First-principles data

Ga<sub>2</sub>Al<sub>3</sub>As<sub>5</sub> [I-4m2] by DFT (PBEsol) (remark: without LO-TO splitting) => top optical phonon 385 cm-1
Zn3Al [P63/mmc] by PET-OMat-S (machine-learned potential) (remark: without LO-TO splitting) => top optical phonon 268 cm-1
In<sub>6</sub>GaP<sub>4</sub>As<sub>3</sub> [R3m] by SevenNet-l3i5 (machine-learned potential) (remark: without LO-TO splitting) => top optical phonon 335 cm-1
Cu<sub>2</sub>B<sub>2</sub>S<sub>3</sub>Se [C2], +2% biaxial strain in (001), no Poisson relaxation by r2SCAN meta-GGA (remark: without LO-TO splitting) => top optical phonon 610 cm-1
Tl<sub>2</sub>ZrF<sub>6</sub> [P-3m1], +3% biaxial strain parallel to (0001) by DFT (PBEsol) (remark: without LO-TO splitting) => top optical phonon 559 cm-1
CaCu<sub>4</sub>P<sub>2</sub> [R-3m] by r2SCAN meta-GGA (remark: without LO-TO splitting) => top optical phonon 290 cm-1
In2O3 [Pbcn], +1.5% uniaxial strain along [010] by r2SCAN meta-GGA (remark: without LO-TO splitting) => top optical phonon 615 cm-1; vs observed: unstrained In2O3 (cubic bixbyite, Ia-3): highest zone-centre phonon 628 cm⁻¹ (powder, 300 K, Raman scattering)
RbCsCd<sub>2</sub>As<sub>2</sub> [P-3m1], lattice parameters set to RbCsZn<sub>2</sub>As<sub>2</sub> values by r2SCAN meta-GGA (remark: without LO-TO splitting) => top optical phonon 274 cm-1
AlBr2I [P-1], at 2 GPa by HSE06+D3 (remark: without LO-TO splitting) => top optical phonon 458 cm-1
CaMnF<sub>6</sub> [R-3], +1.5% biaxial strain parallel to (0001) by r2SCAN meta-GGA (remark: without LO-TO splitting) => top optical phonon 633 cm-1
Sr<sub>2</sub>Sc<sub>3</sub>InO<sub>8</sub> [Cm], +0.75% biaxial strain parallel to (100) by SevenNet-0 (machine-learned potential) (remark: without LO-TO splitting) => top optical phonon 622 cm-1
ZrZnIn [P6<sub>3</sub>/mmc] by PET-OMAD-S (machine-learned potential) (remark: without LO-TO splitting) => top optical phonon 203 cm-1
Sc<sub>2</sub>PbTiO<sub>6</sub> [R3], +1.2% biaxial strain parallel to (0001) by r2SCAN meta-GGA (remark: without LO-TO splitting) => top optical phonon 669 cm-1
Li3AgBr4 [I-42m] by SevenNet-0 (machine-learned potential) (remark: without LO-TO splitting) => top optical phonon 314 cm-1
LiSeO3F [C2/m], on the lattice of LiSO3F by r2SCAN+D3(BJ) (remark: without LO-TO splitting) => top optical phonon 1021 cm-1
InMnVBr<sub>6</sub> [P312] by DFT (PBEsol) (remark: without LO-TO splitting) => top optical phonon 240 cm-1
InGa<sub>3</sub>P<sub>2</sub>Sb<sub>2</sub> [P-4m2] by HSE06 hybrid DFT (remark: without LO-TO splitting) => top optical phonon 333 cm-1
Sr<sub>3</sub>Ag<sub>2</sub>Mg<sub>2</sub>P<sub>4</sub> [P-3m1] by DFT (PBEsol) (remark: without LO-TO splitting) => top optical phonon 332 cm-1
K<sub>2</sub>RbLaI<sub>6</sub> [R3] by DFT (PBEsol) (remark: without LO-TO splitting) => top optical phonon 135 cm-1
MgAgGaTe<sub>3</sub> [Cm] by PET-MAD-S 1.6 (machine-learned potential) (remark: without LO-TO splitting) => top optical phonon 269 cm-1
CdI2-type HfSe<sub>2</sub>, pressure: 3 GPa by r2SCAN+D3(BJ) (remark: without LO-TO splitting) => top optical phonon 230 cm-1
ZnIn<sub>2</sub>Se<sub>4</sub> [P-42m], -1% biaxial strain parallel to (001) by HISS (remark: without LO-TO splitting) => top optical phonon 227 cm-1
Heusler MnCo<sub>2</sub>Si [Fm-3m] by DFT (PBEsol) (remark: without LO-TO splitting) => top optical phonon 325 cm-1
SrPbCu<sub>2</sub>As<sub>2</sub> [P-3m1] by DFT (PBEsol) (remark: without LO-TO splitting) => top optical phonon 211 cm-1